## 2H-CuCrO2, collinear uudd ordering
LDA+U results
maximum atom-resolved spin moment: 2.503 μB
magnetic energy difference ΔE vs. the FM-start calculation: -0.047 meV per Cr atom
measured: CuCrO2 (R-3m): ordered moment 2.8 μB (single crystal, for Cr, 5 K, neutron diffraction)

## Mg3ZnO4 (space group Pmmm), +1% isotropic strain within the (100) plane
GGA-PBEsol results
E_strained − E_unstrained: 1.949 meV/atom
mean in-plane normal stress in the tension-positive convention: 3.561 GPa

## Ge4SnS4Te (space group R3m)
MACE-MPA-0 (machine-learned potential) results
remark: doubtful: it relaxed to a cell whose proportions differ from the given one's by over 8%
lowest zone-center optical phonon frequency (negative if imaginary): 31.88 cm-1

## Cs4RbAuO2Te (space group P4/mmm), at the lattice parameters of Cs4RbAuO2Se
r²SCAN results
remark: doubtful
harmonic average of the effective mass of holes over crystal directions: 1.745 mₑ

## SbCl5 (space group P21/c), 2 GPa
r2SCAN+D4 results
theoretical bandgap energy: 2.1 eV

## Hf2MoMn3 (space group R-3m)
LDA results
magnetization M: 0.4 μ_B/atom

## ScZr4TiPb4 (space group P4/m)
PET-OMat-S (machine-learned potential) results
bulk modulus K: 91 GPa

## Pd4Ag3Al (space group I4/mmm)
MACE-MPA-0 (machine-learned potential) results
bulk modulus K: 122 GPa

## Mo3Co3Pt2 (space group Pmm2)
r²SCAN results
remark: without LO-TO splitting
maximum zone-center phonon frequency (no LO-TO splitting): 274 cm-1

## CoCuAgAl3 (space group I4/mmm)
r²SCAN results
ΔHf: -0.2 eV atom⁻¹

## TaMnRh6 (space group P4/mmm)
SevenNet-l3i5 (machine-learned potential) results
arithmetic mean of the Voigt and Reuss shear moduli: 77.95 GPa
VRH Young's modulus: 209.5 GPa
elastic constant C11: 359.9 GPa
elastic constant C12: 138.4 GPa
elastic constant C13: 184.0 GPa
elastic constant C33: 283.4 GPa

## CrAg2 (space group I4/mmm)
GGA-PBEsol results
average DOS within approximately ±0.4 eV of the Fermi level: 0.513 states/eV per atom
highest Gamma-point phonon wavenumber of the calculated cell: 202.4 cm-1
maximum atom-resolved spin moment: 3.631 μB

## Fe5Al3 (space group Im-3m)
r²SCAN results
remark: doubtful
mean atomic volume: 12 Å³/atom

## Li2YbErF8 (space group I-4)
r²SCAN results
remark: 4f moments left out
maximum atom-resolved spin moment: 2.926 μB

## Li2InNiF8 (space group Cmmm), 3 GPa
GGA-PBEsol results
remark: doubtful
effective mass of electrons: 2.94 mₑ

## CaCrO2 (space group P4/mmm)
LDA results
remark: not the ground state
magnetization M: 0.7 μ_B/atom

## BaB2F8 (space group P-3m1), on the lattice of SrB2F8
HSE06+BSE results
binding energy Eb of the lowest-energy direct exciton: 1.697 eV
lowest bright exciton energy: 9.026 eV
refractive index at 589 nm including excitonic effects: 1.457

## TiIrCoRu (space group F-43m)
MACE-MPA-0 (machine-learned potential) results
lowest zone-center optical phonon frequency (negative if imaginary): -31.84 cm-1

## Pb3Hg3S4Te2 (space group P3m1)
LDA results
remark: doubtful: it includes the strain energy of another functional's geometry
ΔHf: -0.2 eV atom⁻¹

## Ga4Al4Se7S (space group P3m1), +1.5% isotropic strain within the (0001) plane
PET-MAD-S 1.6+D3(BJ) (machine-learned potential) results
E_strained − E_unstrained: 4.035 meV/atom
mean in-plane normal stress in the tension-positive convention: 1.735 GPa

## tetragonal Mn3Ga, 4 GPa
BEEF-vdW results
remark: doubtful: it includes the strain energy of another functional's geometry
relative enthalpy ΔH vs. the P63/mmc polymorph: -112.4 meV/atom

## RuCoCuAl (space group P4mm)
MACE-MPA-0 (machine-learned potential) results
elastic constant C44: 124.5 GPa
Poisson's ratio (Hill): 0.318

## YBa2Ag3O6 (space group P4/mmm), at 16 GPa
MACE-MPA-0 (machine-learned potential) results
mean atomic volume: 15 Å³/atom

## Au3AgSn3 (space group Cm)
LDA results
average DOS within approximately ±0.2 eV of the Fermi level: 0.375 states/eV per atom